DFT results

compound	space group	functional	ΔH_f [eV atom⁻¹]	expt.
rhombohedral NbPtSnTe6	R3, rhombohedral	rVV10	-0.23	-
tetragonal SnTe3	P4/mmm, tetragonal	r2SCAN	-0.06	-
trigonal CuMg2	P-3m1, trigonal	PET-OMat-S (machine-learned potential)	0.10	CuMg2 (Fddd): formation enthalpy = -28.65 kJ/mol, or -0.09898 eV/atom (calorimetry)
orthorhombic Nb2Ru3Ta3	Cmmm, orthorhombic	r2SCAN	-0.31	-